First-principles data

Calculations on orthorhombic ordered CdTe₀.₈S₀.₂ in Imm2 with hybrid DFT (HSE06) yield a calculated smallest direct gap of 1.37 eV.

With DFT (r2SCAN), we obtain for cubic Na₆OTe₂ in Fm3̄m a shear modulus of 12 GPa and an elastic modulus of 30 GPa.

Calculations on orthorhombic BaCdK₂P₂ in Pmc2₁ with r2SCAN+rVV10 yield a volume per atom of 28.2 Å³ per atom.

Calculations on Ta4Nb4W in I4/mmm with DFT (r2SCAN) yield a volume per atom of 17.7 Å³ per atom.

Calculations on Ba2YAlTe5 in Cmc21 with r2SCAN with the gap of HSE06, with independent particles yield a highest principal refractive index n_max (λ → ∞) of 2.62 and a Wemple–DiDomenico oscillator energy of 4.7 eV.

Calculations on rhombohedral CoNd₂S in R3̄m with DFT (r2SCAN) yield a bulk elastic modulus of 65 GPa.

With DFT (r2SCAN), we obtain for tetragonal V₃W₅ in P4/mmm a theoretical density of 15.03 g/cm³, an E_hull (compound itself excluded from the hull) of 2 meV/atom, an E_coh of 6.82 eV/atom and a density of states at the Fermi level of 0.47 per eV per atom.

Calculations on orthorhombic AlCa₂Ge in Amm2 with DFT (r2SCAN) yield a shear modulus of 35 GPa and an elastic modulus of 84 GPa.

Calculations on monoclinic MnS₆Ti₂ in C2/m with r2SCAN+rVV10 yield a theoretical density of 3.26 g/cm³, an E_hull (compound itself excluded from the hull) of 25 meV/atom and an E_coh of 4.78 eV/atom.

Calculations on tetragonal B₂Mo₃ in P4/mbm with DFT (r2SCAN) yield an electrical resistivity at 300 K of 21.5 μΩ cm.

Calculations on orthorhombic monogermane (GeH₄) in P2₁2₁2₁ with HSE06+D3 yield a volume per atom of 13.1 Å³ per atom.

With r2SCAN+rVV10, we obtain for wurtzite cadmium(II) telluride in P6₃mc a volume per atom of 34.7 Å³ per atom. In the lab, CdTe (F-43m) shows a volume of 34.01 Å³/atom (diffraction).